At the hybrid DFT (HSE06) level, Cu2ZnSnS4 (P-42m) (-3.6% biaxial strain in the (001) plane) shows a volume of 19.6 Å^3/atom. Experiment gives unstrained Cu2ZnSnS4 (I-4) a volume of 20.02 Å³/atom (293 K, diffraction).

According to MACE-MPA-0+D3(BJ) (machine-learned potential), Y2ScInN4 (Pmm2) has a bulk modulus B of 178 GPa.

At the DFT-PBEsol level, AgTi (Pmma) (+2.4% isotropic strain within the (010) plane) (remark: without LO-TO splitting) shows a highest optical phonon frequency at Γ of 210 cm-1.

At the hybrid DFT (HSE06) level, Al4Co (I4/mmm) (+1.12% shear, axes [110] and [001]) shows a density of states within about 0.2 eV of the Fermi energy of 0.315 states/eV per atom.